Calculated properties

Task: estimate the DFT-r2SCAN result for ScCo₅P₃ (scandium cobalt phosphide) [Pnma].
Answer: elastic constant (C44) 113 GPa, elastic constant (C55) 124 GPa and elastic constant (C66) 138 GPa

Task: estimate the r²SCAN+rVV10 result for NbNiTe₅ (niobium nickel telluride) [Cmcm].
Answer: elastic constant (C11) 113 GPa, elastic constant (C12) 9.7 GPa, elastic constant (C13) 28.7 GPa, elastic constant (C22) 39.5 GPa, elastic constant (C23) 20.2 GPa and elastic constant (C33) 124 GPa

Q: What does DFT-r2SCAN give for the Ti-Mo compound Ti₄Mo₃ [Cm]?
A: The elastic constant (C44) is 34.3 GPa, the elastic constant (C55) is 51.5 GPa, the elastic constant (C66) is 47.3 GPa, the elastic constant (C15) is -4.9 GPa, the elastic constant (C25) is -3.3 GPa and the elastic constant (C35) is 2.1 GPa.

Task: estimate the DFT-r2SCAN result for Sm₂Cr₂C₃ (samarium chromium carbide) [C2/m].
Answer: elastic constant (C44) 43.5 GPa, elastic constant (C55) 79.6 GPa, elastic constant (C66) 87.7 GPa, elastic constant (C15) -27.0 GPa, elastic constant (C25) 13.6 GPa and elastic constant (C35) 27.1 GPa

Q: What does DFT-r2SCAN give for Ba₂BiCu₄O₈ (barium bismuth copper oxide) [Cmmm]?
A: The elastic constant (C11) is 264 GPa, the elastic constant (C12) is 82.7 GPa, the elastic constant (C13) is 103 GPa, the elastic constant (C22) is 160 GPa, the elastic constant (C23) is 60.9 GPa and the elastic constant (C33) is 179 GPa.

Task: estimate the r²SCAN+U result for Ca₂FeNb₂O₈ (calcium iron niobium oxide) [C2/c].
Answer: elastic constant (C11) 142 GPa, elastic constant (C12) 80.5 GPa, elastic constant (C13) 75.8 GPa, elastic constant (C22) 138 GPa, elastic constant (C23) 103 GPa and elastic constant (C33) 246 GPa

Task: estimate the DFT-r2SCAN result for Pd4AgAu3 [P2/m].
Answer: elastic constant (C11) 235 GPa, elastic constant (C12) 105 GPa, elastic constant (C13) 144 GPa, elastic constant (C22) 230 GPa, elastic constant (C23) 148 GPa and elastic constant (C33) 193 GPa

Task: estimate the DFT-r2SCAN result for Sc3Al2B2 [Cmmm].
Answer: elastic constant (C11) 249 GPa, elastic constant (C12) 57.1 GPa, elastic constant (C13) 71.3 GPa, elastic constant (C22) 164 GPa, elastic constant (C23) 77.5 GPa and elastic constant (C33) 172 GPa

Q: What does r²SCAN+rVV10 give for MnS₄Te [P2/m]?
A: The elastic constant (C44) is 8.5 GPa, the elastic constant (C55) is 11.4 GPa, the elastic constant (C66) is 46.8 GPa, the elastic constant (C15) is 6.1 GPa, the elastic constant (C25) is -5.4 GPa and the elastic constant (C35) is 0.4 GPa.

Task: estimate the DFT-r2SCAN result for Er8CoGa3 [P63mc].
Answer: elastic constant (C11) 111 GPa, elastic constant (C12) 52.1 GPa, elastic constant (C13) 43.6 GPa, elastic constant (C33) 80.8 GPa and elastic constant (C44) 48.9 GPa

Task: estimate the r²SCAN+rVV10 result for C₃₀H₂₀Cu₄N₂O₁₆ [P-1].
Answer: elastic constant (C11) 31.1 GPa, elastic constant (C12) 17.3 GPa, elastic constant (C13) 11.8 GPa, elastic constant (C22) 67.3 GPa, elastic constant (C23) 40.3 GPa and elastic constant (C33) 122 GPa

Q: What does DFT-r2SCAN give for TiRhSi (titanium rhodium silicide) [Pnma]?
A: The elastic constant (C11) is 301 GPa, the elastic constant (C12) is 143 GPa, the elastic constant (C13) is 125 GPa, the elastic constant (C22) is 293 GPa, the elastic constant (C23) is 171 GPa and the elastic constant (C33) is 356 GPa.

Task: estimate the DFT-r2SCAN result for Sr₂Ir₂Si (strontium iridium silicide) [C2/c].
Answer: elastic constant (C46) 3.7 GPa

Q: What does r²SCAN+U give for Na₁₄Mn₂O₉ (sodium manganese oxide) [P-3]?
A: The elastic constant (C15) is -3.0 GPa.

Task: estimate the DFT-r2SCAN result for AlB2-type B₂Cr.
Answer: elastic constant (C11) 618 GPa, elastic constant (C12) 90.9 GPa, elastic constant (C13) 68.6 GPa, elastic constant (C33) 402 GPa and elastic constant (C44) 147 GPa
Measurements on it find a C11 of 583.7 GPa (single crystal, 300 K, rectangular parallelepiped resonance), a C12 of 117.3 GPa (single crystal, 300 K, rectangular parallelepiped resonance), a C13 of 119.7 GPa (single crystal, 300 K, rectangular parallelepiped resonance), a C33 of 343.3 GPa (single crystal, 300 K, rectangular parallelepiped resonance) and a C44 of 143.1 GPa (single crystal, 300 K, rectangular parallelepiped resonance).

Task: estimate the DFT-r2SCAN result for In6TeO12 [R-3].
Answer: elastic constant (C11) 251 GPa, elastic constant (C12) 135 GPa, elastic constant (C13) 124 GPa, elastic constant (C33) 268 GPa, elastic constant (C44) 80.5 GPa and elastic constant (C14) -17.8 GPa

Task: estimate the r²SCAN+U result for Fe₂HfF₈ (iron hafnium fluoride) [I-42m].
Answer: elastic constant (C11) 152 GPa, elastic constant (C12) 102 GPa, elastic constant (C13) 95.6 GPa, elastic constant (C33) 220 GPa, elastic constant (C44) 14.4 GPa and elastic constant (C66) 68.7 GPa

Task: estimate the r²SCAN+U result for VO₂ (vanadium oxide) [P1].
Answer: elastic constant (C24) 14.5 GPa, elastic constant (C25) -11.1 GPa, elastic constant (C26) -7.1 GPa, elastic constant (C34) 1.8 GPa, elastic constant (C35) -11.0 GPa and elastic constant (C36) 4.0 GPa

Q: What does DFT-r2SCAN give for BaMg2InGe [I4mm]?
A: The elastic constant (C11) is 78.6 GPa, the elastic constant (C12) is 24.6 GPa, the elastic constant (C13) is 25.6 GPa, the elastic constant (C33) is 74.7 GPa, the elastic constant (C44) is 42.4 GPa and the elastic constant (C66) is 31.8 GPa.

Q: What does DFT-r2SCAN give for the Sc-Pt-Cu compound Sc₂PtCu₂ [Immm]?
A: The elastic constant (C11) is 176 GPa, the elastic constant (C12) is 137 GPa, the elastic constant (C13) is 105 GPa, the elastic constant (C22) is 156 GPa, the elastic constant (C23) is 81.3 GPa and the elastic constant (C33) is 152 GPa.

Q: What does DFT-r2SCAN give for the Mg-Ru-Au compound Mg₈RuAu₂ [Immm]?
A: The elastic constant (C11) is 119 GPa, the elastic constant (C12) is 45.1 GPa, the elastic constant (C13) is 56.1 GPa, the elastic constant (C22) is 101 GPa, the elastic constant (C23) is 60.0 GPa and the elastic constant (C33) is 78.8 GPa.

Task: estimate the DFT-r2SCAN result for DyCu2Si2 [I4/mmm].
Answer: elastic constant (C11) 228 GPa, elastic constant (C12) 58.8 GPa, elastic constant (C13) 88.2 GPa, elastic constant (C33) 220 GPa, elastic constant (C44) 96.4 GPa and elastic constant (C66) 69.8 GPa

Q: What does r²SCAN+rVV10 give for C₄H₁₃NO₆P₂Zn [P-1]?
A: The elastic constant (C11) is 44.4 GPa, the elastic constant (C12) is 14.0 GPa, the elastic constant (C13) is 16.0 GPa, the elastic constant (C22) is 52.4 GPa, the elastic constant (C23) is 31.3 GPa and the elastic constant (C33) is 39.3 GPa.

Task: estimate the DFT-r2SCAN result for the Ba-Pd compound BaPd [Cmcm].
Answer: elastic constant (C11) 55.2 GPa, elastic constant (C12) 23.9 GPa, elastic constant (C13) 24.6 GPa, elastic constant (C22) 44.0 GPa, elastic constant (C23) 28.2 GPa and elastic constant (C33) 51.3 GPa